{"compound": "V6CrRu", "space_group": "Cmmm, #65", "system": "at 10 GPa", "method": "DFT (PBEsol)", "volume [Å³/atom]": 12.1}
{"compound": "La3Si4Sn2", "space_group": "C2/m", "system": "on the lattice of La3Ga4Sn2", "method": "WC", "density of states within about 0.2 eV of the Fermi level [states/eV per atom]": 0.572}
{"compound": "YCuSnS3", "space_group": "P21/m, #11", "method": "PET-MAD-S 1.6 (machine-learned potential)", "energy of formation [eV/atom]": -1.24}
{"compound": "Mg2In4AlZnSn4", "space_group": "I222, #23", "system": "-0.5% biaxial strain in the (010) plane", "method": "DFT-LDA", "calculated band gap [eV]": 0.00}
{"compound": "lead disulfide", "space_group": "P63mc, #186", "method": "r²SCAN+rVV10", "bulk modulus [GPa]": 34}
{"compound": "Sr2TiPt4Ga3", "space_group": "P-4m2, #115", "method": "SevenNet-l3i5 (machine-learned potential)", "remark": "without LO-TO splitting", "top optical phonon [cm-1]": 199}
{"compound": "Ba3SrO4", "space_group": "Cmmm", "method": "r2SCAN meta-GGA", "volume [Å³/atom]": 20.3}
{"compound": "SrAgAs", "space_group": "Immm, #71", "method": "r2SCAN meta-GGA", "elastic Debye temperature [K]": 255.3, "experiment": "SrAgAs (P63/mmc): Debye temperature 220 K (single crystal, calorimetric, low-temperature Cp/T fit with T^3 and T^5 terms)"}
{"compound": "Ti5MoFe6", "space_group": "Immm, #71", "system": "+3.6% uniaxial strain along [100], other dimensions held", "method": "EAM (force field)", "energy relative to the unstrained cell [meV/atom]": 13.50, "uniaxial stress, positive in tension [GPa]": 8.335}
{"compound": "brannerite-type zinc metavanadate", "system": "+2% uniaxial strain along [001]", "method": "r2SCAN meta-GGA", "remark": "doubtful", "mean electron mass [m_e]": 1.92}
{"compound": "ZrOsCoGa", "space_group": "F-43m, #216", "system": "on the lattice of ZrFeCoGa", "method": "optPBE-vdW", "elastic constant C44 [GPa]": 114.0, "largest spin moment on one atom [μB]": 0.000, "Poisson's ratio (Hill average)": 0.340, "longitudinal speed of sound in a polycrystal [km/s]": 5.797, "transverse speed of sound in a polycrystal [km/s]": 2.855, "elastic Debye temperature [K]": 397.4}
{"compound": "Rb2SiAsP", "space_group": "Ima2", "system": "on the lattice of K2SiAsP", "method": "PBEsol+D3", "hole mass (harmonic mean over directions) [m_e]": 0.674}